Computed values

UCu2P2O10 in C2/m by PBEsol -> lattice parameter a 14.12 Å, lattice parameter b 5.775 Å, unit-cell edge length c 5.039 Å [lab value: a = 14.04, b = 5.76, c = 5.028 Å (on the paper's own axes)]
2H-AlCuO$_{2}$, substitutional rhodium on the copper site (Rh$_{Cu}$), 5.56% Rh-doped by r2SCAN -> lattice parameter a 2.843 Å, unit-cell edge length c 11.34 Å, average nearest-neighbor distance at the 2-coordinate dopant site 2.005 Å, volume change per atom 0.239 %
rhombohedral B$_{5}$SbAs$_{4}$ in R3m, no. 160 by r2SCAN -> lattice parameter a 3.455 Å, unit-cell edge length c 42.35 Å, crystal density 5.410 g cm⁻³, mean nearest-neighbour distance 2.082 Å, smallest interatomic separation 2.048 Å
rhombohedral lead hafnium oxide (PbHfO$_{3}$) in R3m, no. 160 by r2SCAN -> lattice parameter a 5.855 Å, unit-cell edge length c 7.273 Å
chalcopyrite CdGeAs$_{2}$ by HSE06 -> lattice parameter a 5.985 Å, unit-cell edge length c 11.31 Å [lab value: a = 5.942 Å (chalcopyrite, X-ray diffraction)]
hexagonal tungsten ruthenium boride (WRuB$_{4}$) in P$\bar{6}$m2, no. 187 by r2SCAN -> lattice parameter a 2.919 Å, unit-cell edge length c 7.487 Å, crystal density 9.863 g cm⁻³, mean nearest-neighbour distance 1.950 Å, smallest interatomic separation 1.818 Å
orthorhombic Sc$_{5}$PS$_{4}$ in Immm, no. 71 by r2SCAN -> lattice parameter a 3.702 Å, lattice parameter b 5.230 Å, unit-cell edge length c 18.50 Å, crystal density 3.560 g cm⁻³, mean nearest-neighbour distance 2.603 Å, smallest interatomic separation 2.587 Å
tetragonal AlGa$_{2}$BN$_{4}$ in P$\bar{4}$2m, no. 111, substitutional indium on the boron site (In$_{B}$), sublattice concentration 1/4 by r2SCAN -> lattice parameter a 4.331 Å, unit-cell edge length c 4.331 Å, average nearest-neighbor distance at the 4-coordinate dopant site 2.118 Å, volume change per atom 5.941 %
As4Se3 in R-3m, Pb substituting for As (3-fold site), 1 in 28 by rVV10 -> lattice parameter a 3.882 Å, unit-cell edge length c 39.27 Å, average nearest-neighbor distance at the 3-coordinate dopant site 2.876 Å, volume change per atom 1.545 %
trigonal magnesium niobium oxide (Mg$_{3}$Nb$_{6}$O$_{11}$) in P$\bar{3}$m1, no. 164, substitutional aluminum on the magnesium site (Al$_{Mg}$) (6-fold site), sublattice concentration 1/6 by r2SCAN -> lattice parameter a 6.043 Å, unit-cell edge length c 7.429 Å, average nearest-neighbor distance at the 6-coordinate dopant site 1.940 Å, volume change per atom -0.707 %
monoclinic Zr$_{2}$Ti$_{3}$C$_{2}$N$_{3}$ in C2/m, no. 12, substitutional hafnium on the zirconium site (Hf$_{Zr}$), 25% Hf-doped by r2SCAN -> lattice parameter a 10.41 Å, lattice parameter b 3.138 Å, unit-cell edge length c 7.672 Å, average nearest-neighbor distance at the 6-coordinate dopant site 2.231 Å, volume change per atom -0.517 %
Ag2CO3 in P21/m, Lu substituting for Ag, 8.33% Lu by r2SCAN -> lattice parameter a 3.197 Å, lattice parameter b 9.759 Å, unit-cell edge length c 5.131 Å, average nearest-neighbor distance at the 3-coordinate dopant site 2.132 Å, volume change per atom 5.613 %
rock-salt GaTe in Fm$\bar{3}$m, no. 225, substitutional boron on the tellurium site (B$_{Te}$), sublattice concentration 1/16 by r2SCAN -> lattice parameter a 5.787 Å, average nearest-neighbor distance at the 6-coordinate dopant site 2.305 Å, volume change per atom -3.917 %
tetragonal Mg-La-Sn compound MgLaSn in P4/nmm, no. 129 by r2SCAN -> lattice parameter a 4.654 Å, unit-cell edge length c 7.892 Å, crystal density 5.478 g cm⁻³, mean nearest-neighbour distance 3.099 Å, smallest interatomic separation 2.984 Å
tetragonal barium lanthanum zinc oxide (BaLa$_{2}$ZnO$_{5}$) in I4/mcm, no. 140, substitutional lead on the barium site (Pb$_{Ba}$), sublattice concentration 1/4 by HSE06 -> lattice parameter a 6.914 Å, unit-cell edge length c 11.59 Å, average nearest-neighbor distance at the 10-coordinate dopant site 2.977 Å, volume change per atom 0.590 %
monoclinic tungsten phosphide (WP$_{2}$) in C2/m, no. 12 by r2SCAN -> lattice parameter a 8.480 Å, lattice parameter b 3.192 Å, unit-cell edge length c 7.475 Å, cell angle beta (conventional cell) 119.3 deg [lab value: a = 8.49, b = 3.162, c = 7.456 Å (alpha, monoclinic OsGe2-type, single crystal, single-crystal X-ray diffraction, on the paper's own axes)]
hexagonal AuMn$_{4}$C$_{2}$As in P$\bar{6}$m2, no. 187, substitutional iron on the manganese site (Fe$_{Mn}$) (site 1 of 2), sublattice concentration 1/16 by r2SCAN -> lattice parameter a 2.988 Å, unit-cell edge length c 12.18 Å, average nearest-neighbor distance at the 3-coordinate dopant site 2.019 Å, volume change per atom -0.287 %
triclinic AlGaMgSe$_{2}$Te$_{2}$ in P1, no. 1 by HSE06 -> lattice parameter a 5.985 Å, lattice parameter b 6.054 Å, unit-cell edge length c 6.958 Å
trigonal Hf$_{5}$S$_{8}$Se$_{2}$ in P3m1, no. 156, substitutional tellurium on the selenium site (Te$_{Se}$) (site 1 of 2), sublattice concentration 1/6 by r2SCAN+D3(BJ) -> lattice parameter a 3.660 Å, unit-cell edge length c 29.91 Å, average nearest-neighbor distance at the 3-coordinate dopant site 2.862 Å, volume change per atom 0.936 %
TeSe2, sheet by HSE06 (remark: doubtful: the cell's symmetry or starting geometry may have kept it from a lower structure) -> lattice parameter a 3.929 Å, lattice parameter b 5.133 Å, distance between the outermost atomic planes 1.784 Å
HfZr2MoC4 in R3m, Ta substituting for Mo, 1 in 4 by r2SCAN -> lattice parameter a 3.255 Å, unit-cell edge length c 31.91 Å, average nearest-neighbor distance at the 6-coordinate dopant site 2.238 Å, volume change per atom 0.494 %
Cs2SnSb2 in C2/c, Bi substituting for Sb, 1 in 12 by HSE06 -> lattice parameter a 11.11 Å, lattice parameter b 15.66 Å, unit-cell edge length c 7.550 Å, average nearest-neighbor distance at the 2-coordinate dopant site 2.917 Å, volume change per atom 0.484 %
orthorhombic Ti-Ga compound Ti$_{3}$Ga$_{5}$ in Pmmm, no. 47, substitutional tantalum on the titanium site (Ta$_{Ti}$) (next to 8 Ga and 4 Ti), sublattice concentration 1/12 by r2SCAN -> lattice parameter a 3.821 Å, lattice parameter b 3.999 Å, unit-cell edge length c 8.109 Å, average nearest-neighbor distance at the 12-coordinate dopant site 2.823 Å, volume change per atom 0.268 %
cubic scandium silicide (Sc$_{4}$Si$_{3}$) in I$\bar{4}$3d, no. 220, substitutional germanium on the silicon site (Ge$_{Si}$), sublattice concentration 1/12 by r2SCAN -> lattice parameter a 8.195 Å, average nearest-neighbor distance at the 8-coordinate dopant site 2.850 Å, volume change per atom 0.221 %
orthorhombic rubidium potassium arsenide (Rb$_{2}$KAs) in Cmcm, no. 63 by HSE06 -> lattice parameter a 5.905 Å, unit-cell edge length c 10.89 Å, crystal density 2.877 g cm⁻³, mean nearest-neighbour distance 3.513 Å, average bond length from As to its 11 closest atoms 3.698 Å
tetragonal Nb-Mo-Ni compound NbMoNi$_{14}$ in P4/mmm, no. 123 by PBEsol -> lattice parameter a 5.018 Å, unit-cell edge length c 6.999 Å
monoclinic Al$_{3}$InAs$_{2}$Sb$_{2}$ in Cm, no. 8 by r2SCAN -> lattice parameter a 15.71 Å, lattice parameter b 4.266 Å, unit-cell edge length c 7.355 Å, crystal density 4.466 g cm⁻³, mean nearest-neighbour distance 2.544 Å, cell angle beta (conventional cell) 117.3 deg
tetragonal gadolinium manganese silicide (GdMnSi) in P4/nmm, no. 129, substitutional antimony on the silicon site (Sb$_{Si}$), sublattice concentration 1/8 by PBEsol -> lattice parameter a 3.927 Å, unit-cell edge length c 7.136 Å, average nearest-neighbor distance at the 4-coordinate dopant site 2.611 Å, volume change per atom 2.291 %
tetragonal Fe-Ir compound Fe$_{5}$Ir in P4/mmm, no. 123 by r2SCAN -> lattice parameter a 2.913 Å, unit-cell edge length c 8.736 Å, crystal density 10.56 g cm⁻³, mean nearest-neighbour distance 2.509 Å, smallest interatomic separation 2.492 Å
monoclinic indium aluminum antimonide (InAl$_{2}$Sb$_{3}$) in Cc, no. 9, substitutional zinc on the indium site (Zn$_{In}$), sublattice concentration 1/6 by r2SCAN -> lattice parameter a 7.664 Å, lattice parameter b 13.32 Å, unit-cell edge length c 7.670 Å, average nearest-neighbor distance at the 4-coordinate dopant site 2.656 Å, volume change per atom -1.269 %
tetragonal Mn$_{2}$LaBSi$_{2}$ in P4/mmm, no. 123 by r2SCAN (remark: doubtful: the cells may be in different spin or electronic states, so their differences needn't come from the stated change) -> lattice parameter a 3.992 Å, unit-cell edge length c 5.504 Å
hexagonal Pt-In compound Pt$_{3}$In$_{2}$ in P6$_{3}$/mmc, no. 194 by r2SCAN -> lattice parameter a 5.612 Å, unit-cell edge length c 13.83 Å [lab value: a = 5.576, c = 13.692 Å (hexagonal Pt3Tl2 type, 300 K, x-ray powder diffraction)]